DFT results

At the r2SCAN+rVV10 level, CsAsBr4 (P21/c) shows a density of 4.11 g/cm³, an energy relative to the most stable decomposition products of 74 meV atom⁻¹ and an E_coh of 2.63 eV per atom. At the HSE06+D3 level, AgInSnSe4 (I-4) shows a calculated bandgap of 1.58 eV. In experiments on AgInSnSe4 (tetragonal), the band gap is 0.94 eV. According to HSE, CuMg2AlTe4 (I-42m) has a calculated minimum direct energy gap of 2.54 eV and a calculated fundamental gap including spin–orbit effects of 2.32 eV. At the r²SCAN level, the (3 0 -1) Lu12Sb3PO28 surface (C2/m) shows a γ_surf of 1.06 J/m². At the r²SCAN level, B_i in Sr3Mg4Si4 (Immm) (remark: with the framework broken) shows a binding energy (BE) of one additional B atom of -1.21 eV. According to r2SCAN+U, the (1 1 0) Ba2NiUO6 surface (Fm-3m) has an anion-site hydrogen adsorption energy ΔE_ads of -0.71 eV. At the r2SCAN+U level, the (010) surface of Ca3V2O7 (Cmc21) shows an anion-site hydrogen adsorption energy ΔE_ads of -0.33 eV. At the r²SCAN level, Na6Ag7 (R-3m) shows a V/N of 21.9 Å³ per atom. At the r2SCAN+rVV10 level, Sc3As2Se (P-3m1) shows a V/N of 20.3 Å³ per atom. According to RPBE, the (0 0 1) Ti4N5 surface (I4/m) (remark: on (001), O next to Ti, H to N and Ti) has a DFT-RPBE H2O dissociation barrier relative to the adsorbed molecule of 0.29 eV and a RPBE energy of the H2O dissociation transition state relative to the gas-phase molecule and clean surface of -0.12 eV. According to HSE, SmMoO4Cl (C2/m) (remark: 4f moments left out) has a net spin moment of 0.00 μ_B/atom. According to r²SCAN, PdAg8Ge7Si8P24 (Cm) (remark: the magnetic order is undecided) has a net spin moment of 0.00 μ_B/atom. According to RPBE, the (1 1 1) beta-WB surface (Cmcm) has an O adsorption energy (RPBE) of -0.60 eV, a C adsorption energy (RPBE) of 1.97 eV and a difference in energy of adsorption (C minus O) at the GGA-RPBE level of 2.57 eV. At the vdW-DF-cx level, SbSiTe3 (R-3) shows a V/N of 31.3 Å³ per atom. According to r2SCAN+rVV10, Na2PdF5 (P2_1/c) has a maximum local magnetic moment of 0.56 Bohr magnetons, a volume magnetization μ0M of 0.00 T and an E(lowest non-FM order) − E(FM) of -59 meV per magnetic atom. At the r²SCAN level, the (111) surface of Ca2Pd2Ge (Fdd2) shows an O adsorption energy (r2SCAN) of -2.06 eV, a r2SCAN Ead(CO) of -1.90 eV and a r²SCAN adsorption energy difference ΔE_O − ΔE_CO of -0.16 eV. According to r²SCAN, the (1 -3 1) Hf7ZrO16 surface (P-1) has a γ_surf of 1.45 J/m². According to r2SCAN+rVV10, Ag2HgGeTe2S2 (C2) has a density of 6.25 g/cm³, an energy relative to the most stable decomposition products of 60 meV atom⁻¹ and an E_coh of 2.95 eV per atom. According to r2SCAN+rVV10, the (1 3 0) CuHg2Te3 surface (Imm2) has a work function φ of 5.23 eV. According to PBE0, AuGe2Si21O48 (C2) has a calculated minimum direct energy gap of 1.97 eV, a density of 2.92 g/cm³ and an energy relative to the most stable decomposition products of 71 meV atom⁻¹. According to HSE, NaPF6 (Fm-3m) has a calculated minimum direct energy gap of 9.92 eV. According to r2SCAN+rVV10, KLiSi2O5 (P2_1) has an electron effective mass m* of 0.51 m_e. At the r2SCAN+D4 level, Hf2Se3S3 (Pm) shows a modulus of rigidity (G) of 21 GPa and a Young's modulus E of 53 GPa. According to r²SCAN, ZrIr2In7 (I4/mmm) has a net spin moment of 0.00 μ_B/atom. According to r²SCAN, CuSn2As3 (Cc) has a formation energy of -0.10 eV per atom. According to r²SCAN, the (1 0 -2) Ag5Au4Zn2 surface (P2/m) has a work function φ of 4.32 eV. According to r2SCAN+rVV10, Pb15NbTe24 (P1) has a maximum local magnetic moment of 0.79 Bohr magnetons and a volume magnetization μ0M of 0.01 T. According to HSE, Fe2Ge3O8 (P4_332) (remark: the magnetic order is undecided) has a net spin moment of 0.00 μ_B/atom. According to r²SCAN, zincblende CdSe (F-43m) has a V/N of 28.8 Å³ per atom. Measurements on CdSe (P63mc) find a volume of 28.05 Å³/atom (diffraction). According to r2SCAN+rVV10, HfTiSe4 (P2/m) has a V/N of 23.7 Å³ per atom. At the r²SCAN level, the (100) surface of Zr8O3N (C2/m) shows a work function φ of 3.22 eV. At the r²SCAN level, the (2 1 0) cubic BaNbO3 surface shows a work function φ of 2.13 eV.